Computed values

C12H10P2Te2 in P1, P = 2 GPa / r2SCAN+D3(BJ) / harmonic mean of the directional hole effective masses: 0.917 m0
PbCaTeO6 in P312, using the SrPbTeO6 cell parameters / PBEsol (remark: doubtful) / harmonic mean of the directional hole effective masses: 4.609 m0
Pb5S2SeTe2 in I4mm, +2.4% biaxial strain in the (110) plane / PBEsol (remark: doubtful) / harmonic mean of the directional hole effective masses: 0.312 m0
C4H5N3O2 in P1, uniaxial [010] strain of -2% / LDA / harmonic mean of the directional hole effective masses: 1.659 m0
lanthanum scandate (LaScO3) in P3m1 / r²SCAN / harmonic mean of the directional hole effective masses: 1.984 m0
InRbI4O12 in C2, -0.5% isotropic strain within the (001) plane / PBEsol (remark: doubtful) / harmonic mean of the directional hole effective masses: 2.387 m0
C10H10I2CdN6O2 in P-1 / rVV10 / harmonic mean of the directional hole effective masses: 0.827 m0 / G_VRH: 5.26 GPa / Hill-averaged Young's modulus: 14.17 GPa / ν_H: 0.346
NbTaSc2O8 in P2 / optB88-vdW (remark: doubtful) / harmonic mean of the directional hole effective masses: 2.723 m0
C6Cl2N2S4 in P21/c, P = 6 GPa / HSE06+D3(BJ) (remark: doubtful) / harmonic mean of the directional hole effective masses: 1.226 m0
Pt2Fe2Zr4SbAs3 in C2, -4.5% (100) biaxial strain, out-of-plane dimension fixed / r²SCAN / harmonic mean of the directional hole effective masses: 1.260 m0 / E_strained − E_unstrained: 94.74 meV per atom / average in-plane stress (tensile positive): -20.19 GPa
beta-cesium lead tribromide, uniaxial [001] strain of -3% / PBEsol / harmonic mean of the directional hole effective masses: 0.168 m0 / E_strained − E_unstrained: 5.598 meV per atom / uniaxial stress (+ tensile, − compressive): -1.570 GPa; vs lab value: unstrained CsPbBr3 (Pnma): hole mass 0.26 m_e (angle-resolved photoelectron spectroscopy)
C25H23NS in C2 / r2SCAN+D3(BJ) / harmonic mean of the directional hole effective masses: 4.481 m0
C4H21NO6 in P21/m / optB88-vdW (remark: doubtful) / harmonic mean of the directional hole effective masses: 4.366 m0
YAlO3 in Pnma, +1% biaxial strain in the (001) plane, other dimensions held / r²SCAN / harmonic mean of the directional hole effective masses: 1.188 m0 / E_strained − E_unstrained: 2.685 meV per atom / average in-plane stress (tensile positive): 4.601 GPa
CaAsP2 in P-1 / r²SCAN / harmonic mean of the directional hole effective masses: 0.460 m0 / G_VRH: 31.87 GPa / Hill-averaged Young's modulus: 79.73 GPa / ν_H: 0.251 / speed of sound (longitudinal, polycrystalline): 5.314 km/s
H5NCl2 in Imm2, shear strain of +5.4% between the [010] and [001] directions / HLE17 (remark: doubtful) / harmonic mean of the directional hole effective masses: 5.339 m0